HfCoGa2 (I4mm): calculated and measured properties

Volume: calculated: r²SCAN 14.85 Å³/atom | measured: 15.17 Å³/atom (diffraction)